Crystal; Functional; Cell volume per atom [Å3/atom]; measured
body-centered cubic Mo; GGA-PBEsol; 15.3; volume 15.59 Å³/atom (diffraction)